DFT results

Task: estimate the PBE+D3(BJ) result for Al8Te3Se3S2 (P3m1).
Answer: average electron effective mass 0.54 m0

Q: What does PBE+D3(BJ) give for ordered W0.5Mo0.5S0.5Se1.5 (Pmn21) ((010) in-plane biaxial strain of +1%)?
A: The cell volume per atom is 19 Å3/atom.

Task: estimate the MACE-MPA-0 (machine-learned potential) result for In2GaAl3N6 (Cm).
Answer: Debye temperature from elastic wave velocities 588.0 K

Q: What does PBEsol give for Ag3Cd (P63/mmc)?
A: The cell volume per atom is 17 Å3/atom.

Task: estimate the TPSS result for In3GaSb4 (P3m1) (+3% biaxial strain in the (0001) plane) (remark: doubtful).
Answer: DOS near E_F (about ±0.2 eV) 0.044 states/eV per atom

Q: What does r2SCAN give for CuAu-type NbIr?
A: The ΔH_f is -0.6 eV per atom.

Task: estimate the PET-MAD-S 1.6 (machine-learned potential) result for ordered MgS0.5Se0.5 (R-3m).
Answer: cell volume per atom 19 Å3/atom

Q: What does r2SCAN give for Ru2PtNiSi8 (R3m)?
A: The theoretical bandgap is 0.0 eV.

Q: What does PBEsol give for FeCoNi6 (P4/mmm)?
A: The D_calc is 9.224 g cm⁻³, the average nearest-neighbor distance is 2.454 Å, the lattice constant a is 3.475 Å, the c is 6.962 Å and the mean Fe-site bond distance (CN = 12) is 2.463 Å.

Task: estimate the PBE result for AuCdSn2 (P-6m2) (P-6m2 order with 75% unlike pairs).
Answer: cell volume per atom 26 Å3/atom

Q: What does PBEsol give for CdCl2 (Pnnm) (remark: doubtful)?
A: The v_L (polycrystal) is 3.521 km s⁻¹.

Q: What does vdW-DF-C09 give for ordered Zr0.125Ti0.875N (C2/m) ((001) in-plane biaxial strain of -1%)?
A: The DOS near E_F (about ±0.4 eV) is 0.390 states/eV per atom.

Q: What does PBEsol give for InGaAl2N4 (Pm) (+1.5% uniaxial strain along [100])?
A: The theoretical bandgap is 1.5 eV.

Q: What does PBE give for ordered Sc0.125Ga0.125Al0.75N (C2/m) ((100) in-plane biaxial strain of +1.5%)?
A: The theoretical lowest direct bandgap is 2.828 eV.

Task: estimate the HSE06 result for ordered AlSe0.75S0.25 (P3m1).
Answer: theoretical bandgap 1.9 eV

Task: estimate the rev-vdW-DF2 result for ordered MoS0.5Te1.5 (P3m1).
Answer: cell volume per atom 23 Å3/atom

Q: What does PET-OMat-S (machine-learned potential) give for ordered Ti3Ga0.5Al0.5C (P4/mmm)?
A: The VRH shear modulus G is 91.88 GPa, the Young's modulus E in the Hill approximation is 228.8 GPa, the stiffness matrix element C11 is 297.8 GPa, the stiffness matrix element C12 is 76.65 GPa, the stiffness matrix element C13 is 74.79 GPa and the stiffness matrix element C33 is 298.8 GPa.

Q: What does rev-vdW-DF2 give for Ga2ScB3P6 (P3m1)?
A: The D_calc is 3.409 g cm⁻³, the average nearest-neighbor distance is 2.183 Å, the lattice constant a is 3.315 Å, the c is 20.60 Å and the mean Sc-site bond distance (CN = 6) is 2.624 Å.

Q: What does LDA give for NaCl-type SrTe ((001) in-plane biaxial strain of +0.8%)?
A: The lowest zone-centre optic mode frequency (negative when imaginary) is 118.3 1/cm.

Q: What does PBEsol give for hexagonal close-packed W?
A: The cell volume per atom is 16 Å3/atom.
In the lab, W (Im-3m) shows a volume of 15.85 Å³/atom (298 K, diffraction).

Q: What does r2SCAN give for TaNbO5 (C2/m) (under uniaxial strain of -3.6% in the [010] direction)?
A: The average electron effective mass is 0.78 m0.

Task: estimate the HSE06@PBE result for HfSn3S8 (R-3m) (-0.5% uniaxial strain along [1-100]) (remark: doubtful: the k-points may have missed a band edge, or a crossing of bands).
Answer: theoretical bandgap 1.5 eV

Q: What does PET-OMAD-S (machine-learned potential) give for beta-Si3N4 (relaxed from P63)?
A: The ΔH_f is -1.3 eV per atom.
In experiments on it, the formation enthalpy is -828 kJ/mol (powder, 298.15 K, fluorine combustion calorimetry).

Q: What does PBE give for Ti4Ge3C (Pm)?
A: The ΔH_f is -0.2 eV per atom.

Q: What does SevenNet-l3i5 (machine-learned potential) give for ScYN2 (P4/mmm)?
A: The stiffness matrix element C44 is 121.1 GPa.

Q: What does GFN1-xTB (tight binding) give for Si5C3Ge2 (Cm) (+2.4% uniaxial strain along [001]) (remark: doubtful: this method may have relaxed the cell to another structure than the given one)?
A: The DOS near E_F (about ±0.2 eV) is 0.257 states/eV per atom, the strain energy E_s is 3.670 meV atom⁻¹ and the axial stress under uniaxial loading (tensile positive) is 3.371 GPa.

Task: estimate the GW (G0W0 from LDA) result for H (Cmmm) (+1.5% shear strain between [010] and [100]).
Answer: theoretical lowest direct bandgap 14.71 eV
Measurements on unstrained H2 (solid, P63/mmc) find a band gap of 15.0 eV (solid molecular hydrogen).

Task: estimate the PBE result for CrTaC2 (R-3m) (ferromagnetic (0001) planes stacked antiferromagnetically).
Answer: net spin moment 0.0 μB per atom

Task: estimate the LDA result for ordered SnS0.25Se0.5Te0.25 (Pmmm).
Answer: B_0 58 GPa

Task: estimate the TPSS result for YAlO3 (R3m).
Answer: cell volume per atom 10 Å3/atom
As measured, YAlO3 (P63/mmc) has a volume of 12.34 Å³/atom (diffraction).

Task: estimate the PBEsol result for TaTeF2 (P4/mmm).
Answer: ΔH_f -1.7 eV per atom

Q: What does Stillinger-Weber (force field) give for Hg2Cd3S2Se3 (R3m)?
A: The stiffness matrix element C44 is 25.56 GPa, the ν_H is 0.287, the v_L (polycrystal) is 3.836 km s⁻¹, the S-wave velocity of the polycrystalline material is 2.097 km s⁻¹ and the Debye temperature from elastic wave velocities is 233.1 K.